Calculated properties

Formula	Symmetry	System	Functional	Cell volume per atom [A^3/atom]	experimental value
monoclinic LaYTl2S4	P2/m	(001) plane strained biaxially by +0.8%	r2SCAN	28.1	-
O1-NiO2	-	+1.6% [1-100] uniaxial strain	HSE06+D3	10.2	-
orthorhombic ordered Cd0.25Mg0.75O	Cmmm	-	LDA	10.0	-
2H-NbS2	P63/mmc	(0001) plane strained biaxially by +2.4%	r2SCAN+D3(BJ)	19.9	-
SnSi3	Cmcm	-	r2SCAN	23.4	-
monoclinic YLu3C2F4	Cm	-	PET-MAD-S 1.6 (machine-learned potential)	15.1	-
orthorhombic tridymite (SiO2)	C2221	(100) plane strained biaxially by -2%	non-SCC DFTB (tight binding)	13.2	unstrained SiO2 (C2221): volume = 15.08 Å³/atom (diffraction)
Rb3ICl2F6	C2/m	-	PBEsol	26.8	-
Nb11Ru	Immm	-	PBEsol	17.1	-
tetragonal K2SrSnTe4	I-42m	+0.75% [100] uniaxial strain	r2SCAN	37.4	-
Ni5Sn	Cmmm	-	PBEsol	11.7	-
monoclinic Pt2Cu2AsPS4	Cm	at 12 GPa	PBEsol	15.5	-